Ta2AlC MAX phase; PBEsol; lattice parameter a: 3.0681 Å; unit-cell edge length c: 13.8511 Å [observed: a = 3.08 Å (powder, X-ray diffraction)]
NiB (space group Cmcm); PBEsol; lattice parameter a: 2.892 Å; lattice parameter b: 7.304 Å; unit-cell edge length c: 2.9688 Å [observed: a = 2.93 Å (oC8, on the paper's own axes)]
AuGa2 (space group #225); RPBE; lattice parameter a: 6.282 Å [observed: a = 6.06 Å (C1 (fluorite or antifluorite type))]
layered hexagonal (held flat) GaN with B on 2.08% of the cation sites, stress-free, one quasi-random Ga47BN48 cell; PBEsol (remark: not checked against measurements); lattice parameter a: 3.282 Å; unit-cell edge c: 4.790 Å
Zn/Mo co-substituted wurtzite GaN with cation-site fractions of 6.25% Zn and 2.08% Mo, stress-free, one quasi-random Ga44Zn3MoN48 cell; LDA (remark: not checked against measurements); lattice parameter a: 3.163 Å; unit-cell edge c: 5.147 Å
polar orthorhombic (Pca21) ZrO2 with In on 6.25% of the cation sites and Ta on 6.25% of the cation sites, stress-free, one quasi-random Zr28In2Ta2O64 cell; LDA (remark: not checked against measurements); lattice parameter a: 5.212 Å; lattice constant b: 5.009 Å; unit-cell edge c: 5.029 Å
8-formula-unit SrTiO3 perovskite supercell with 1 La substituted for Sr and 1 N for O, lowest arrangement found, stress-free, space group P1, pseudocubic axes a ≤ b ≤ c; r2SCAN+rVV10 (remark: not checked against measurements); lattice parameter a: 3.888 Å; lattice parameter b: 3.890 Å; cell parameter along the c axis: 3.927 Å; unit-cell volume per formula unit (V/Z): 59.39 Å3; avg. ∠M–X–M (X = anion linking MX₆ octahedra): 170.3 degrees; max. cell-angle deviation from 90°: 0.1 degrees
layered Ruddlesden-Popper perovskite Sr3Ti2O7, (001) film clamped to the lattice of SrRuO3, space group I4/mmm, the ideal Ruddlesden-Popper cell's axes a ≤ b; LDA (remark: not checked against measurements); lattice parameter a: 3.864 Å; lattice parameter b: 3.864 Å; cell parameter along the c axis: 19.982 Å; unit-cell volume per formula unit (V/Z): 149.19 Å3; avg. ∠M–X–M (X = anion linking MX₆ octahedra): 178.4 degrees
Ce-substituted Pca2₁ HfO2, 6.25% of cation sites, (111) film at +2% biaxial strain, one quasi-random Hf30Ce2O64 cell; PBEsol (remark: not checked against measurements); lattice parameter a: 5.293 Å; lattice constant b: 5.091 Å; unit-cell edge c: 5.105 Å
polar Pca2₁ phase of HfO2 with 6.25 cat.% Y and 6.25 cat.% Ta, stress-free, one quasi-random Hf28Y2Ta2O64 cell; r2SCAN (remark: not checked against measurements); lattice parameter a: 5.255 Å; lattice constant b: 5.042 Å; unit-cell edge c: 5.071 Å
Mg-doped polar orthorhombic HfO2 (Pca2₁) with Mg on 6.25% of cation sites and charge-compensating vacancies on 3.12% of O sites, (001) film at 0% biaxial strain, one quasi-random Hf30Mg2O62 cell; PBEsol (remark: not checked against measurements); lattice parameter a: 5.203 Å; lattice constant b: 5.023 Å; unit-cell edge c: 5.058 Å
ZB AlN containing 25% magnesium and 8.33% molybdenum (cation basis), stress-free, one quasi-random Al32Mg12Mo4N48 cell; LDA (remark: not checked against measurements); lattice parameter a: 4.450 Å